Task: estimate the r²SCAN result for Ca3AlNSb2 (Immm, no. 71).
Answer: density of states within about 0.2 eV of the Fermi level 0.104 states/eV per atom

Q: What does LDA give for PdCu2Li2 (R-3m, no. 166)?
A: The density of states within about 0.2 eV of the Fermi level is 0.259 states/eV per atom.

Task: estimate the TM result for Sr4PdAu3 (Pmm2) (-0.75% uniaxial strain along [001]) (remark: doubtful).
Answer: density of states within about 0.2 eV of the Fermi level 0.496 states/eV per atom

Q: What does optB88-vdW give for Pb2In2S3Po2 (P-3m1, no. 164) (+2.4% biaxial strain in the (0001) plane)?
A: The density of states within about 0.2 eV of the Fermi level is 0.060 states/eV per atom.

Task: estimate the BLYP result for PdPtNi6 (P-6m2) (no spin).
Answer: density of states within about 0.2 eV of the Fermi level 2.985 states/eV per atom

Q: What does r²SCAN give for C49 zirconium disilicide (+1% biaxial strain in the (010) plane)?
A: The density of states within about 0.2 eV of the Fermi level is 0.231 states/eV per atom, the energy relative to the unstrained cell is 2.991 meV/atom and the mean in-plane stress, positive in tension is 2.860 GPa.

Q: What does GGA-PBEsol give for PdAu4Ag3 (I4/mmm, no. 139)?
A: The density of states within about 0.2 eV of the Fermi level is 0.307 states/eV per atom.

Task: estimate the OFR2 result for CaLa2RhO6 (R-3, no. 148) (-1.5% biaxial strain in the (0001) plane) (remark: doubtful: the average over energy may be far from the value at the Fermi level itself, and can even change the other way).
Answer: density of states within about 0.2 eV of the Fermi level 0.521 states/eV per atom

Task: estimate the LDA result for NiSn (Pm-3m, no. 221).
Answer: density of states within about 0.2 eV of the Fermi level 0.558 states/eV per atom and mean Fermi velocity 6.063 10⁵ m/s

Task: estimate the LDA result for Li5SbO4 (C2/m, no. 12).
Answer: density of states within about 0.2 eV of the Fermi level 0.287 states/eV per atom

Q: What does HSE give for Mo5Ru2 (C2/m)?
A: The density of states within about 0.2 eV of the Fermi level is 0.621 states/eV per atom.

Q: What does BEEF-vdW give for Nd2Rh2Al (Immm) (at 5 GPa)?
A: The density of states within about 0.2 eV of the Fermi level is 1.458 states/eV per atom, the spin polarisation near the Fermi level is 55.38 % and the largest spin moment on one atom is 3.132 μB.

Task: estimate the LDA result for A15 Cr3Ru (Pm-3n, no. 223).
Answer: density of states within about 0.2 eV of the Fermi level 1.409 states/eV per atom

Task: estimate the LDA result for PdNi2AuIn2 (Cmmm, no. 65).
Answer: density of states within about 0.2 eV of the Fermi level 0.632 states/eV per atom

Task: estimate the r²SCAN result for nickel.
Answer: density of states within about 0.2 eV of the Fermi level 1.409 states/eV per atom, mean Fermi velocity 3.238 10⁵ m/s, spin polarisation near the Fermi level -80.52 % and largest spin moment on one atom 0.757 μB
Experiment gives it an ordered moment of 0.6 μB (for Ni, reduced to saturation at 0 K).

Q: What does LDA give for PdAg6 (R-3m, no. 166) (at 10 GPa)?
A: The density of states within about 0.2 eV of the Fermi level is 0.260 states/eV per atom.